NiCO3 (R-3c) by PBE0 (remark: not the ground state) => largest atomic spin magnetic moment 1.752 μ_B; vs lab value: ordered moment 1.9 μB (for Ni, at 4.5 K, by neutron diffraction, on a powder)
CdV2O5 (Pmmn, #59) by PBE+U => largest atomic spin magnetic moment 1.040 μ_B
V2CrB2 (P4/mbm) by DFT (PBE) => largest atomic spin magnetic moment 0.000 μ_B
Fe2Rh3Ge3 (Pbam, #55) by DFT (PBE) => largest atomic spin magnetic moment 1.820 μ_B
KCrGe3O8 (P-1, #2) by PBE+U => largest atomic spin magnetic moment 2.930 μ_B
K2NiZnF6 (P4/mmm) by DFT (r2SCAN) => largest atomic spin magnetic moment 1.740 μ_B
CrNiSb (P-62m), +1% biaxial strain in the (0001) plane by DFT (PBEsol) => largest atomic spin magnetic moment 3.092 μ_B, energy difference ΔE with respect to the unstrained lattice 0.972 meV/atom, average in-plane stress (σxx + σyy)/2 (tensile > 0) 1.210 GPa
Ba3FeTa2O9 (C2/m) by DFT (r2SCAN) => largest atomic spin magnetic moment 3.660 μ_B
AgFeF4 (Cmmm, #65), under uniaxial strain of -1.5% in the [100] direction, other dimensions fixed by DFT (PBEsol) => largest atomic spin magnetic moment 3.953 μ_B, energy difference ΔE with respect to the unstrained lattice 1.989 meV/atom, axial stress under uniaxial loading (tensile positive) -2.400 GPa
Ba4Ni6SO16 (Fmm2) by PBE+U => largest atomic spin magnetic moment 2.040 μ_B
CuZrWO6 (P42nm, #102) by DFT (PBEsol) => largest atomic spin magnetic moment 0.595 μ_B
K6IrCrF12 (R-3m, #166), under 2 GPa by DFT-LDA => largest atomic spin magnetic moment 2.685 μ_B